Computed values

According to HSE, Sr4TiCoO8 in Cmmm has a lattice constant a of 5.387 Å, a b of 12.47 Å and a c-axis length of 5.381 Å.
According to r²SCAN, P substituting for Sb in Al4As3Sb in Amm2 (1 in 4) has a lattice constant a of 4.075 Å, a b of 16.28 Å, a c-axis length of 11.51 Å, an average nearest-neighbor distance at the 4-coordinate dopant site of 2.401 Å and a relative variation of the volume per atom of -2.279 %.
At the r²SCAN level, monoclinic GaIr2 in P2/m shows a lattice constant a of 4.628 Å, a b of 2.805 Å and a c-axis length of 6.569 Å.
At the HSE level, the point defect Zr_{V} (site 1 of 2) in monoclinic V2Nb2SrO11 in Cm (1 in every 4 substituted) shows a lattice constant a of 9.358 Å, a b of 5.654 Å, a c-axis length of 9.542 Å, an average nearest-neighbor distance at the 4-coordinate dopant site of 1.969 Å and a relative variation of the volume per atom of 1.914 %.
According to r²SCAN, the point defect Ga_{Mg} (site 2 of 2) in β-MoMgO4 (Ga doping level: 12.5%) has a lattice constant a of 10.21 Å, a b of 9.223 Å, a c-axis length of 7.069 Å, an average nearest-neighbor distance at the 6-coordinate dopant site of 1.994 Å and a relative variation of the volume per atom of -1.228 %.
According to r²SCAN, the point defect Te_{As} (site 2 of 4) in trigonal Al3B3As4Sb2 in P3m1 (1 in every 12 substituted) has a lattice constant a of 3.847 Å, a c-axis length of 19.08 Å, an average nearest-neighbor distance at the 4-coordinate dopant site of 2.645 Å and a relative variation of the volume per atom of 1.753 %.
According to GGA-PBEsol, cubic VPrO3 in Pm-3m has a lattice constant a of 3.804 Å, a mass per unit volume of 7.234 g cm⁻³, an average nearest-neighbor distance of 2.060 Å and an average nearest-neighbor distance around V (CN = 6) of 1.902 Å. When VPrO3 (Pm-3m) is measured, a = 3.89 Å (diffraction). When VPrO3 (perovskite, Pnma) is measured, the density is 6.759 g/cm³ (from unit-cell volume).
At the r²SCAN level, the point defect Mo_{V} in orthorhombic VCuRb2S4 in Fddd (1 in every 4 substituted) shows a lattice constant a of 5.441 Å, a b of 13.51 Å, a c-axis length of 23.62 Å, an average nearest-neighbor distance at the 4-coordinate dopant site of 2.255 Å and a relative variation of the volume per atom of 0.911 %.
According to GGA-PBEsol, Cu substituting for Ag in La6AuAg in C2/m (1 in 4) has a lattice constant a of 7.467 Å, a b of 7.523 Å, a c-axis length of 9.103 Å, an average nearest-neighbor distance at the 8-coordinate dopant site of 3.102 Å and a relative variation of the volume per atom of -0.951 %.
At the HSE level, cubic FeTl2LiF6 in Fm-3m shows a lattice constant a of 8.345 Å. As measured, it has a = 8.329 Å (cubic elpasolite, high-pressure form).
At the r²SCAN level, the point defect S_{O} in 2H delafossite AlAgO2 (1 in every 16 substituted) shows a lattice constant a of 2.909 Å, a c-axis length of 12.51 Å, an average nearest-neighbor distance at the 4-coordinate dopant site of 2.253 Å and a relative variation of the volume per atom of 4.189 %.
According to r²SCAN, Ga substituting for As in Ni5SiAs in P4/mmm (1 in 4) has a lattice constant a of 3.578 Å, a c-axis length of 6.320 Å, an average nearest-neighbor distance at the 8-coordinate dopant site of 2.368 Å and a relative variation of the volume per atom of -0.100 %.
According to r²SCAN, Zn substituting for Al (13-fold site) in Mn3Al9Si in P63/mmc (1 in 18) has a lattice constant a of 7.451 Å, a c-axis length of 7.714 Å, an average nearest-neighbor distance at the 13-coordinate dopant site of 2.801 Å and a relative variation of the volume per atom of 0.061 %.
At the GGA-PBEsol level, the point defect Ga_{Si} (next to 3 Fe) in monoclinic FeZr3Si3 in C2/m (1 in every 18 substituted) shows a lattice constant a of 9.857 Å, a b of 3.840 Å, a c-axis length of 12.82 Å, an average nearest-neighbor distance at the 3-coordinate dopant site of 2.342 Å and a relative variation of the volume per atom of 0.443 %.
According to HSE, the point defect Se_{Te} (4-fold site) in orthorhombic Cs2Te3 in Immm (1 in every 21 substituted) (remark: doubtful: the cells may differ in a second way, such as a distortion that only some of them made, so their differences needn't come from the stated change) has a lattice constant a of 4.500 Å, a b of 8.949 Å, a c-axis length of 11.16 Å, an average nearest-neighbor distance at the 4-coordinate dopant site of 2.886 Å and a relative variation of the volume per atom of 1.601 %.
According to GGA-PBEsol, cubic Co4N in Pm-3m has a lattice constant a of 3.670 Å. In the lab, Co4N (Pm-3m) shows a = 3.738 Å.